Computed values

r²SCAN run on ScNi4Ge in F-43m finished: net magnetization = 0.00 μ_B/atom
r²SCAN+rVV10 run on InBH4 in F-43m, no. 216 finished: incompressibility = 19 GPa
r²SCAN run on Sc3Ir in Cmcm, no. 63, helium in an interstitial position (remark: in a cell of 16 atoms) finished: binding energy of an extra helium atom to the host lattice = -1.64 eV, relaxation volume of one He interstitial = 7.4 Å^3
r²SCAN run on Bi2InTaO7 in Imma, no. 74, (011) surface plane finished: surface formation energy = 0.66 J/m2
r²SCAN run on Na12Ce7O19(O2) in P1, no. 1 finished: shear modulus G = 28 GPa, elastic modulus = 73 GPa
r²SCAN run on hexagonal perovskite Ba5Ta4O15, (0001) surface plane finished: ionisation energy = 4.96 eV
r²SCAN+U+rVV10 run on BaNi2(AsO4)2 in R-3, no. 148 finished: volume = 12.6 Å3/atom; vs measured: volume 12.82 Å³/atom (diffraction)
GGA-PBEsol run on Ba5Pt2Ga2O5 in I4/mmm, no. 139, (112) surface plane finished: workfunction = 2.18 eV
r²SCAN run on LiNb3O6 in P63/mcm, no. 193 finished: crystal density = 5.32 g/cc, decomposition energy (negative if stable) = 137 meV/atom, cohesive energy Ec = 6.37 eV/atom
r²SCAN run on Ho2ScOs7B2 in R3m, no. 160, (01-18) surface plane finished: surface formation energy = 2.36 J/m2
r²SCAN+rVV10 run on Mg2Sn3Se8 in P-3m1, no. 164 finished: crystal density = 5.37 g/cc, cohesive energy Ec = 3.43 eV/atom
HSE run on Gd2GaAlO6 in P21/c finished: static dielectric constant κ = 19.0
r²SCAN run on Ba2SnO4 in P4/mmm, no. 123 finished: crystal density = 6.61 g/cc, decomposition energy (negative if stable) = 37 meV/atom, cohesive energy Ec = 5.25 eV/atom; vs measured: Ba2SnO4 (I4/mmm): density 6.4 g/cm³ (nanostructure, experimental, nanocrystalline powder, hydrostatic in toluene)
r²SCAN run on Ba4Pb2Ga3Ta3O18 in Imm2, no. 44, (211) surface plane finished: surface formation energy = 1.10 J/m2
r²SCAN+rVV10 run on LiCa2ICl4 in P-1, no. 2, (001) surface plane finished: surface formation energy = 0.09 J/m2
r²SCAN+rVV10 run on RbSn2As2 in C2/m, no. 12 (remark: with most of the surface rearranged) finished: elongation of the crystal's equilibrium form = 1.08, Wulff shape flatness = 1.01, Wulff area fraction of the main facet family = 23 %, weighted surface energy of the Wulff shape = 0.52 J/m2, energy of formation for a particle 5 nanometres in size = -0.229 eV/atom, degree of sphericity of the equilibrium crystal habit = 0.94
r²SCAN run on Hf4Ti2Os4Pd3 in I4/mmm, no. 139 finished: net magnetization = 0.00 μ_B/atom
r²SCAN run on ScZrMnAl3 in R3m finished: volume = 17.6 Å3/atom
HSE run on Ba2Sb2O5 in P21/m finished: calculated band gap = 3.20 eV
HSE run on TiVO4F·H2O in P1 finished: calculated band gap = 3.07 eV
r²SCAN run on Y6Ge17 in P-62m finished: E_f = -0.44 eV/atom
r²SCAN+rVV10 run on Al2Te5 in C2/m, no. 12 finished: E_exf = 16.7 meV/Å²
r²SCAN run on MoAlGe in Cmcm, no. 63 finished: crystal density = 7.17 g/cc, decomposition energy (negative if stable) = 136 meV/atom, cohesive energy Ec = 4.49 eV/atom, Fermi-level density of states = 0.65 per eV per atom
r²SCAN run on MnCo in P4mm, no. 99 finished: E_f = -0.13 eV/atom